Simulation summary

Sc3Co2Ga [P4/mmm], -2.4% uniaxial strain along [001] | r²SCAN | theoretical band gap 0.0 eV
anti-K2NiF4-type Bi₂Ca₄O | r²SCAN0 | theoretical band gap 2.4 eV
tetragonal Co₂TiSi₂ (cobalt titanium silicide) [I4/mmm, tetragonal] | HISS+SOC | theoretical band gap 0.0 eV
ZnCdTe2 [Pmc21] | B3LYP | theoretical band gap 2.1 eV
trigonal ReSe₃TeW [P3m1, trigonal] | PBEsol+SOC | theoretical band gap 0.0 eV
hexagonal Li₃P₂SbSr₃ [P6̄2m, hexagonal] | DD-RSH-CAM | theoretical band gap 1.8 eV
trigonal Al₅InAs₆ (aluminum indium arsenide) [P3̄1m, trigonal], ε = -3% along [11̄00], all other strain components zero | HSE | theoretical band gap 0.0 eV
orthorhombic CGeSi₂ [Pmm2, orthorhombic], uniaxial [010] strain of -1.5% | vdW-DF | theoretical band gap 0.0 eV
orthorhombic ordered AlAs₀.₇₅Sb₀.₂₅ [Pmm2, orthorhombic], at 1.5 gigapascals | PBEsol+D3(BJ) | theoretical band gap 0.7 eV
cubic SrLaAgGe (strontium lanthanum silver germanide) [F4̄3m, cubic] | HSE | theoretical band gap 0.0 eV
monoclinic ordered Al₀.₅Ga₁.₅O₃ [Pc, monoclinic] | GGA-PBEsol | theoretical band gap 3.0 eV; vs experiment: Al0.5Ga1.5O3 (alloy, monoclinic beta, C2/m): band gap = 5.15 eV (film, XPS energy loss onset)
orthorhombic ordered ZnS₀.₄Se₀.₆ [Imm2, orthorhombic], uniaxial [010] strain of -2.4% | HSE | theoretical band gap 2.7 eV; vs experiment: ZnS0.4Se0.6 (alloy, F-43m): band gap = 2.83 eV (film, optical transmittance)